Simulation summary

rhombohedral Ge₂O₃H₂ (R3̄), +1.5% shear, axes [112̄0] and [11̄00]; r2SCAN+D3(BJ); calculated min. direct gap: 5.189 eV
delta-TaN (Fm-3m); DFT-PBE; average volume per atom: 11 Å3/atom [experiment: TaN (P6/mmm): volume = 11.31 Å³/atom (diffraction)]
orthorhombic MoFeP (Pnma), +1% strain applied along the [001] axis; DFT-PBEsol; length of lattice vector a: 5.833 Å; unit cell dimension b: 3.623 Å; c-axis lattice parameter: 6.726 Å; ρ: 8.540 g/cm^3; mean distance to the closest neighbouring atom: 2.276 Å; minimum distance from P to its nearest neighbors: 2.199 Å
hexagonal tungsten mononitride (P6₃mc); DFT-PBE; frequency of the lowest Γ-point optical mode (negative values denote imaginary frequencies): 86.95 cm-1
orthorhombic Ag₁₁CuSn₄ (Pmm2), (001) plane strained biaxially by +2.4%, remaining dimensions unchanged; revTPSS (remark: doubtful: the k-mesh, or the interpolation on it, may be too coarse); DOS near EF (about ±0.4 eV): 0.262 states/eV per atom
orthorhombic ordered Sn₀.₅Ge₀.₅O₂ (Cmmm), uniaxial ε_[001] = +3%, ε⊥ = 0; DFT-PBE (remark: without LO-TO splitting); top zone-centre optical mode: 702 cm-1
hexagonal PtAg (P6₃/mmc); DFT-PBEsol (remark: doubtful); DOS near EF (about ±0.2 eV): 0.397 states/eV per atom
rhombohedral barium titanium oxide, -0.8% strain applied along the [0001] axis; r2SCANh; calculated bandgap: 3.4 eV [experiment: unstrained BaTiO3 (tetragonal, P4mm): band gap = 3.3 eV]
tin(II) selenide, nanosheet, strained +2.4% along both in-plane axes; SevenNet-0 (machine-learned potential) (remark: without LO-TO splitting); top zone-centre optical mode: 158 cm-1
orthorhombic ordered MgSn₀.₅Si₀.₅N₂ (Ama2); PET-OMat-S+D3(BJ) (machine-learned potential); formation enthalpy: -0.8 eV/atom
B1 lead(II) selenide, (111) plane strained biaxially by +1%, remaining dimensions unchanged; DFT-PBEsol; elastic strain energy: 1.982 meV atom⁻¹; mean in-plane stress σ∥ (positive = tensile): 1.138 GPa
trigonal ordered Ge₀.₂₅Si₀.₇₅ (P3m1), (101̄0) plane strained biaxially by -2%; DFT-PBE; c-axis lattice parameter: 6.316 Å; ρ: 3.160 g/cm^3; mean distance to the closest neighbouring atom: 2.358 Å; minimum distance from Si to its nearest neighbors: 2.347 Å; maximum first-shell Si–neighbour separation r_max: 2.404 Å; out-of-plane strain ε⊥ for the (101̄0) orientation: 0.938 %
orthorhombic InNa₃O₂ (Pmmm); DFT-PBE; DOS near EF (about ±0.4 eV): 0.245 states/eV per atom
hexagonal ordered Si₀.₂₅Ge₀.₇₅ (P6̄m2); DFT-PBEsol (remark: doubtful: the gap is so narrow that the bands may be crossed or inverted); calculated min. direct gap: 0.259 eV
monoclinic HfTaN (Pm); PET-OMat-S (machine-learned potential); formation enthalpy: -1.1 eV/atom
tetragonal SrBiNO₂ (I4/mcm); MACE-MPA-0 (machine-learned potential); ω_max(Γ) of the simulation cell: 573.4 cm-1
trigonal ordered Sn₀.₂₅Ge₀.₇₅ (P3m1), +1% strain applied along the [0001] axis; DFT (LDA); strain averaged over the two transverse directions: -0.210 %
Tb3Ni2Bi2Sb (P63/mmc); DFT-PBE; formation enthalpy: -0.7 eV/atom
tetragonal Li₂SrTa₂O₇ (I4/mmm); DFT (r2SCAN); ρ: 6.737 g/cm^3; mean distance to the closest neighbouring atom: 2.034 Å; length of lattice vector a: 3.955 Å; c-axis lattice parameter: 18.13 Å; average of the 12 shortest interatomic distances from the Sr site: 2.764 Å [experiment: a = 3.95, c = 18.2 Å (diffraction)]
cubic Fe₇Pd (Im3̄m); MACE-MPA-0 (machine-learned potential); B0: 183 GPa
trigonal HfZr₂N₃ (P3̄m1); PBE+rVV10L; DOS near EF (about ±0.2 eV): 0.313 states/eV per atom
orthorhombic TaNbSe₅ (Pmn2₁); HSE06@PBE; calculated bandgap: 1.6 eV
cubic RhSn (P2₁3), +1% strain applied along the [110] axis; DFT (LDA); average volume per atom: 17 Å3/atom [experiment: unstrained RhSn (P213): volume = 16.90 Å³/atom (diffraction)]
PdNi3Ge2Si2 (Pm), +1.5% biaxial strain in the (010) plane; MACE-MPA-0 (machine-learned potential); average volume per atom: 14 Å3/atom